[r2SCAN+D3] RbAuCl4 (C2/c): cell volume per atom = 28.5 Å³/atom [experiment: volume = 29.33 Å³/atom (diffraction)]
[PBE0] Mn₅Si₃O₁₂ garnet (remark: in the listed cell's axes, as a mean over any domains of the calculated C2/c structure): C11 = 237 GPa, C12 = 107 GPa, C13 = 107 GPa, C33 = 237 GPa, C44 = 58.0 GPa, C66 = 58.0 GPa
[RPBE] cubic CaTiO₃ (Pm3̄m): enthalpy of formation = -2.89 eV/atom [experiment: CaTiO3 (Pnma): formation enthalpy = -1660.6 kJ/mol (298 K)]
[r2SCAN+rVV10] C1 O3 Rb2 (P2₁/c): enthalpy of formation = -1.93 eV/atom [experiment: formation enthalpy = -1128 kJ/mol (298 K)]